We ran r²SCAN on TaFe (R3̄m, rhombohedral) and found that its modulus of elasticity in shear is 99 GPa and its Young's modulus E is 253 GPa. When Ta0.5Fe0.5 (alloy, R-3m) is measured, the Young's modulus is 271 GPa (nanoindentation). We ran r²SCAN+rVV10 on C-type lutetia and found that its modulus of elasticity in shear is 75 GPa and its Young's modulus E is 195 GPa. As measured, it has a shear modulus of 69.31 GPa (Mn2O3 type, polycrystal, 293 K, 96% dense, resonance) and a Young's modulus of 178 GPa (ceramic). We ran r²SCAN+rVV10 on Mg₄AuIn₂ (I4/mmm, tetragonal) and found that its modulus of elasticity in shear is 18 GPa and its Young's modulus E is 48 GPa. When TaFe2B2 (I4/mmm) is calculated with r²SCAN+rVV10, the modulus of elasticity in shear is 159 GPa and the Young's modulus E is 399 GPa. When InSiSe₃ (P3̄1m, trigonal) is calculated with r²SCAN, the modulus of elasticity in shear is 14 GPa and the Young's modulus E is 35 GPa. We ran r²SCAN on CuInTeS (Cc, monoclinic) and found that its modulus of elasticity in shear is 25 GPa and its Young's modulus E is 65 GPa. When Ca5Si2N6 (C2/c) is calculated with r²SCAN, the modulus of elasticity in shear is 52 GPa and the Young's modulus E is 135 GPa. We ran r²SCAN+rVV10 on Cu₂ZnSiSeS₃ (Cm, monoclinic) and found that its modulus of elasticity in shear is 36 GPa and its Young's modulus E is 95 GPa. When La10Sn3Bi3 (P-62m) is calculated with r²SCAN+rVV10, the modulus of elasticity in shear is 29 GPa and the Young's modulus E is 72 GPa. When potassium tritelluride (K₂Te₃) (Pnma, orthorhombic) is calculated with r²SCAN+rVV10, the modulus of elasticity in shear is 10 GPa and the Young's modulus E is 25 GPa. When Sc₂FeSi₂ (C2/m, monoclinic) is calculated with r²SCAN+rVV10, the modulus of elasticity in shear is 80 GPa and the Young's modulus E is 194 GPa. We ran r²SCAN on Co₃Pd₅ (P4/mmm, tetragonal) and found that its modulus of elasticity in shear is 65 GPa and its Young's modulus E is 175 GPa. When titanium aluminum carbide 312 (Ti₃AlC₂) (P6₃/mmc, hexagonal) is calculated with LDA, the modulus of elasticity in shear is 139 GPa and the Young's modulus E is 331 GPa. Experimentally, it has a shear modulus of 124 GPa (295 K, pulse-echo ultrasound) and a Young's modulus of 260 GPa (polycrystal, nanoindentation). When half-Heusler lanthanum platinum bismuthide (F4̄3m, cubic) is calculated with r²SCAN+rVV10, the modulus of elasticity in shear is 37 GPa and the Young's modulus E is 97 GPa. We ran r²SCAN on SrBiO2Cl (Cmcm) and found that its modulus of elasticity in shear is 18 GPa and its Young's modulus E is 48 GPa. When FeSi-type OsSi (P213) is calculated with r²SCAN+rVV10, the modulus of elasticity in shear is 90 GPa and the Young's modulus E is 240 GPa.